Task: estimate the r2SCAN meta-GGA result for SnAuCa$_{2}$ (#123).
Answer: average atomic basin volume of calcium from Bader analysis 14.4 Å3, average atomic basin volume of gold from Bader analysis 33.9 Å3 and average atomic basin volume of tin from Bader analysis 40.1 Å3

Task: estimate the r2SCAN meta-GGA result for GaIrSr (#187).
Answer: average atomic basin volume of strontium from Bader analysis 19.3 Å3, average atomic basin volume of iridium from Bader analysis 32.0 Å3 and average atomic basin volume of gallium from Bader analysis 19.7 Å3

Task: estimate the r2SCAN shifted to the HSE06 gap result for Nd$_{3}$SbO$_{7}$ (#63).
Answer: n (E ∥ a, λ = 589 nm) 2.01, index of refraction along b at a wavelength of 589 nm 1.99 and index of refraction for c-polarized light (589 nm) 2.01

Task: estimate the r2SCAN meta-GGA result for PdNiMg$_{2}$ (#123).
Answer: heat of formation -0.4 eV/atom

Q: What does r2SCAN meta-GGA give for Pt$_{3}$Te$_{2}$ (#15) (remark: metallic, and in good metals electrons carry most of the heat)?
A: The Pugh's ductility index (B/G) is 3.01, the longitudinal wave velocity is 3.80 km s⁻¹, the v$_{t}$ is 1.82 km s⁻¹, the Debye sound velocity v$_{D}$ is 2.05 km s⁻¹, the Debye temperature T$_{D}$ is 225 K and the theoretical minimum κ$_{L}$ is 0.56 W/(m·K).

Task: estimate the r2SCAN meta-GGA result for In$_{5}$CuPtLa (#44).
Answer: resistivity × MFP, worst axis 25.6 ×10⁻¹⁶ Ω m²

Q: What does r2SCAN meta-GGA give for Pd$_{9}$SrAs$_{2}$ (#141)?
A: The lightness in the CIE L*a*b* color space is 83, the CIELAB a* is -2, the yellowness (b*) is 3 and the CIELAB chroma is 4.

Task: estimate the r2SCAN+rVV10 result for V$_{2}$Pd$_{3}$S$_{8}$ (#164).
Answer: energy separation between the two highest valence bands 0.02 eV

Q: What does r2SCAN shifted to the HSE06 gap give for potassium yttrium diphosphate (#14)?
A: The photon energy hν at the 1 per micron onset of direct absorption is 7.98 eV, the computed energy difference ΔE (absorption onset minus band gap) is 1.08 eV, the photon energy hν at the 10 per micron onset of direct absorption is 8.30 eV, the direct contribution to the absorption coefficient at 589 nm is 0.00 per μm and the ideal PCE at 0.5 μm absorber thickness (direct transitions only) is 0.0 %.

Q: What does r2SCAN meta-GGA give for Zn$_{2}$Sc$_{6}$ON (#225)?
A: The modulus of elasticity in shear is 88.4 GPa, the tensile modulus is 209 GPa, the Poisson's ratio is 0.18, the calculated density is 4.29 g/cm3, the inverse volume compressibility is 111 GPa and the universal elastic anisotropy index is 0.00.

Q: What does r2SCAN+U give for Cr$_{4}$RbO$_{8}$ (#87)?
A: The volume is 11 A^3/atom.
In experiments on Cr4RbO8 (C2/m), the volume is 11.02 Å³/atom (diffraction).

Task: estimate the r2SCAN meta-GGA result for Cu$_{4}$Sr$_{2}$Sb$_{3}$As (#115).
Answer: lightness in the CIE L*a*b* color space 66, CIELAB a* -1, yellowness (b*) -11 and CIELAB chroma 11

Q: What does r2SCAN+rVV10 give for CaEu2I6 (P-31m)?
A: The computed lowest direct bandgap is 1.26 eV and the computed E$_{g}$ (with SOC) is 0.96 eV.

Task: estimate the r2SCAN meta-GGA result for Sn$_{2}$GaSr$_{3}$ (#62).
Answer: Sn 5p orbital occupancy per atom 3.7 and tin 5p band centre (filled states only, Fermi level at zero) -1.55 eV

Task: estimate the HSE06 hybrid DFT result for MoTl$_{2}$I$_{4}$Cl$_{2}$ (#2).
Answer: largest absolute integrated magnetization in any Mo atomic sphere 1.97 μ_B and largest absolute integrated magnetization in any I atomic sphere 0.25 μ_B

Task: estimate the r2SCAN meta-GGA result for PtPdSr$_{2}$O$_{6}$ (#148).
Answer: bulk modulus B$_{0}$ 163 GPa

Q: What does r2SCAN meta-GGA give for Zn$_{3}$Rh$_{4}$Ge (#139)?
A: The unscreened plasma frequency is 5.74 eV, the rms electron group velocity at E$_{F}$ is 7.68 ×10⁵ m/s, the product of electrical resistivity ρ and carrier mean free path λ is 12.2 ×10⁻¹⁶ Ω m², the min. plasma freq. is 5.47 eV, the largest intraband plasma frequency is 5.87 eV and the resistivity scaling figure of merit ρλ for the best axis is 11.7 ×10⁻¹⁶ Ω m².

Q: What does r2SCAN meta-GGA give for Bi$_{3}$Zr$_{5}$S (#193)?
A: The lightness in the CIE L*a*b* color space is 76, the CIELAB a* is 3, the yellowness (b*) is 5 and the CIELAB chroma is 6.

Q: What does r2SCAN+rVV10 shifted to the HSE06 gap give for Rb3Pb2USe6 (C2/m)?
A: The computed energy difference ΔE (absorption onset minus band gap) is 0.23 eV, the photon energy hν at the 10 per micron onset of direct absorption is 2.65 eV, the direct contribution to the absorption coefficient at 589 nm is 0.73 per μm and the ideal PCE at 0.5 μm absorber thickness (direct transitions only) is 17.6 %.

Q: What does r2SCAN meta-GGA give for Pd$_{2}$Co$_{3}$La$_{8}$ (#12)?
A: The unscreened plasma frequency is 2.19 eV, the rms electron group velocity at E$_{F}$ is 2.61 ×10⁵ m/s, the product of electrical resistivity ρ and carrier mean free path λ is 29.5 ×10⁻¹⁶ Ω m², the min. plasma freq. is 1.89 eV, the largest intraband plasma frequency is 2.34 eV and the resistivity scaling figure of merit ρλ for the best axis is 25.1 ×10⁻¹⁶ Ω m².

Q: What does r2SCAN meta-GGA give for Zr3PtAl3Si2 (P-62m)?
A: The 400–700 nm absorption cross section per volume of a sphere in water in the small-particle limit is 12 μm²/μm³ and the 700–1350 nm absorption cross section per volume of a sphere in water in the small-particle limit is 4.6 μm²/μm³.

Q: What does r2SCAN meta-GGA give for LiGaPO$_{4}$F (#2)?
A: The P–O nearest-neighbor distance is 1.52 Å, the Ga–O nearest-neighbor distance is 1.90 Å and the Li–F nearest-neighbor distance is 1.90 Å.

Q: What does r2SCAN+rVV10 give for GaFrSeS (#2)?
A: The Ga 4s orbital occupancy per atom is 1.0, the barycentre of the filled part of the Ga 4s band referenced to the valence band edge E$_{v}$ is -6.74 eV, the Ga 4p orbital occupancy per atom is 1.7, the Se 4p orbital occupancy per atom is 4.7, the barycentre of the filled part of the Se 4p band referenced to the valence band edge E$_{v}$ is -1.37 eV and the S 3p orbital occupancy per atom is 4.8.

Q: What does r2SCAN meta-GGA give for Cd$_{2}$HgO$_{3}$ (#166)?
A: The convex hull distance ΔE$_{hull}$ is 7 meV atom⁻¹, the crystal binding energy relative to isolated atoms is 2.84 eV/atom, the calculated density is 8.68 g/cm3 and the formation energy per atom including spin-orbit coupling is -0.987 eV/atom.

Q: What does r2SCAN meta-GGA give for Mg$_{4}$LaCa$_{5}$ (#123)?
A: The Ca-3d N(E$_{F}$) per eV per Ca atom is 0.73, the La-5d N(E$_{F}$) per eV per La atom is 1.36 and the La-4f N(E$_{F}$) per eV per La atom is 0.11.

Task: estimate the r2SCAN meta-GGA result for the Mössbauer hyperfine parameters of 193Ir in IrGaSe$_{3}$ (#62).
Answer: Ir IS vs. Ir metal -0.95 mm/s

Task: estimate the r2SCAN+rVV10 result for C$_{28}$H$_{16}$Cu$_{2}$F$_{8}$N$_{2}$O$_{10}$ (#2).
Answer: bulk modulus B$_{0}$ 24 GPa

Q: What does r2SCAN meta-GGA give for YPd3Ag2 (Cmmm)?
A: The 400–700 nm absorption cross section per volume of a sphere in water in the small-particle limit is 16 μm²/μm³ and the 700–1350 nm absorption cross section per volume of a sphere in water in the small-particle limit is 7.3 μm²/μm³.

Q: What does r2SCAN meta-GGA give for GaPd$_{9}$Ta$_{2}$ (#123) (remark: metallic, and in good metals electrons carry most of the heat)?
A: The Pugh's ductility index (B/G) is 2.57, the longitudinal wave velocity is 4.92 km s⁻¹, the v$_{t}$ is 2.49 km s⁻¹, the Debye sound velocity v$_{D}$ is 2.79 km s⁻¹, the Debye temperature T$_{D}$ is 336 K and the theoretical minimum κ$_{L}$ is 0.90 W/(m·K).

Task: estimate the r2SCAN+rVV10 result for BiSnAu$_{2}$ (#59).
Answer: NN Au–Au separation 2.78 Å, Au–Sn nearest-neighbor distance 2.83 Å and Au–Bi nearest-neighbor distance 3.00 Å

Q: What does r2SCAN+rVV10 give for InYbCsSe$_{3}$ (#63)?
A: The unscreened plasma frequency is 1.11 eV, the rms electron group velocity at E$_{F}$ is 1.55 ×10⁵ m/s, the product of electrical resistivity ρ and carrier mean free path λ is 115 ×10⁻¹⁶ Ω m², the min. plasma freq. is 0.29 eV, the largest intraband plasma frequency is 1.65 eV and the resistivity scaling figure of merit ρλ for the best axis is 50.8 ×10⁻¹⁶ Ω m².

Q: What does r2SCAN meta-GGA give for PdNi$_{4}$Hf (#216)?
A: The density of states at the Fermi level is 0.79 per eV per atom.